formula, symmetry, case, theory, remark, result, lab value
tetragonal MgLa₂Au₃Ga₄, P-4m2, "neutral La vacancy, 30-atom cell", r²SCAN+SOC, -, average DOS within approximately ±0.4 eV of the Fermi level 0.484 states/eV per atom, -
monoclinic SnGe₅, P2₁/m, "(010) surface plane, 8.2 Å film, hydrogen-capped", HISS, doubtful: this k-mesh is coarse for a metal, ionisation energy 4.92 eV, -
tetragonal DyCo₂Si₂, I4/mmm, -, HSE06 hybrid DFT, -, average DOS within approximately ±0.2 eV of the Fermi level 0.234 states/eV per atom; DOS spin polarization near EF 0.84 %; highest spin magnetic moment among all atomic sites 5.043 μB, -
hexagonal Ca₂NI, P6₃/mmc, "Sr-for-Ca substitution, 1 in 16", PET-OMat-S (machine-learned potential), -, ΔE_sub 0.27 eV, -
tetragonal MnIr₂Co, I-4m2, "(100) surface plane, 7.3 Å film", DFT-LDA, doubtful: it includes the strain energy of another functional's geometry, specific surface energy 3.62 J/m², -
trigonal Co₃Cu₄Al, P3m1, -, PET-OMat-S (machine-learned potential), -, Hill-averaged shear modulus GH 58.86 GPa; Hill-averaged Young's modulus 156.1 GPa; elastic modulus C11 232.7 GPa; elastic modulus C12 126.4 GPa; elastic modulus C13 90.84 GPa; elastic modulus C33 266.4 GPa, -
Hf5Co2Au, I4/mcm, "Ga substituting for Au, 1 in 4", DFT (PBEsol), -, ΔE_sub 0.29 eV, -
epsilon-GaSe, -, "Bi-for-Ga substitution (site 1 of 2), 1 in 16", r2SCAN meta-GGA, -, calculated largest energy gap near the Fermi level 0.948 eV; calculated occupied-unoccupied gap 0.948 eV, "undoped GaSe (layered bulk, P-6m2): band gap = 2.1 eV (photoluminescence)"